Simulation summary

r2SCAN gives MoNiP2 (space group #194) an E_form of -0.63 eV per atom.
r2SCAN predicts that MgZrO3 (space group #148) has an E_form of -3.36 eV per atom.
r2SCAN predicts that WAl (space group #129) has an E_form of -0.12 eV per atom.
r2SCAN gives Pd2TiIn (space group Fm-3m) an E_form of -0.62 eV per atom.
r2SCAN predicts that Fe2MnSi (space group Fm-3m) has an E_form of -0.18 eV per atom.
r2SCAN+rVV10 predicts that NbRhSb (space group #216) has an E_form of -0.43 eV per atom.
r2SCAN gives PrNi2Ge2 (space group I4/mmm) an E_form of -0.70 eV per atom.
r2SCAN gives MgNiSi2 (space group P21/m) an E_form of -0.30 eV per atom.
r2SCAN predicts that TiP (space group #194) has an E_form of -1.31 eV per atom. Experimentally, it has a formation enthalpy of -283 kJ/mol, or -1.47 eV/atom (hexagonal, 298 K).
r2SCAN+rVV10 predicts that CaBiO2I (space group I4mm) has an E_form of -2.03 eV per atom.
r2SCAN+rVV10 gives CaCrO4 (space group I41/amd) an E_form of -2.56 eV per atom. In the lab, it shows a formation enthalpy of -1379 kJ/mol (298.15 K).
r2SCAN gives V12CoAl3 (space group #47) an E_form of -0.17 eV per atom.
r2SCAN predicts that Zr4Zn2In5 (space group #10) has an E_form of -0.39 eV per atom.
r2SCAN gives Sc5ZrN4 (space group C2/m) an E_form of -1.71 eV per atom.
r2SCAN predicts that TiNiSi-type MnNiGe has an E_form of -0.32 eV per atom.
r2SCAN+rVV10 predicts that ScTe3 (space group #11) has an E_form of -0.80 eV per atom.
r2SCAN predicts that Sc2Fe3Si (space group #194) has an E_form of -0.43 eV per atom.
r2SCAN predicts that SrNi9P5 (space group #194) has an E_form of -0.70 eV per atom.
r2SCAN+rVV10 predicts that CdPo (space group #216) has an E_form of -0.30 eV per atom.
r2SCAN predicts that α-Al2O3 (spin-paired calculation) has an E_form of -3.31 eV per atom. Experiment gives Al2O3 (rhombohedral, R-3c) a formation enthalpy of -1675.7 kJ/mol (298 K).
r2SCAN gives CaCuGe2 (space group Cmcm) an E_form of -0.45 eV per atom.
r2SCAN+rVV10 gives BaZrN2 (space group #129) an E_form of -1.60 eV per atom.
r2SCAN gives LiNb2O5 (space group Cmcm) an E_form of -2.75 eV per atom.
r2SCAN predicts that zinc-blende CdS has an E_form of -0.81 eV per atom. In experiments on it, the formation enthalpy is -147.6 kJ/mol (powder, 298 K, oxide melt drop solution calorimetry).
r2SCAN gives Y4Ti3SnO14 (space group #166) an E_form of -3.44 eV per atom.
r2SCAN gives Rh2Ir3 (space group I4/mmm) an E_form of -0.02 eV per atom.
r2SCAN gives Ag3Al (space group #221) an E_form of -0.02 eV per atom.
r2SCAN gives MnCo8 (space group #139) an E_form of -0.01 eV per atom.
r2SCAN predicts that Y5Pb3 (space group #193) has an E_form of -0.74 eV per atom. As measured, Y5Pb3 (P63/mcm) has a formation enthalpy of -535.2 kJ/mol (direct isoperibol calorimetry).
r2SCAN predicts that Ba8Zr3Sb4O24 (space group #139) has an E_form of -2.86 eV per atom.
r2SCAN gives L12 ScGa3 (space group #221) an E_form of -0.51 eV per atom.
r2SCAN predicts that BaTi4O9 (space group #59) has an E_form of -3.39 eV per atom.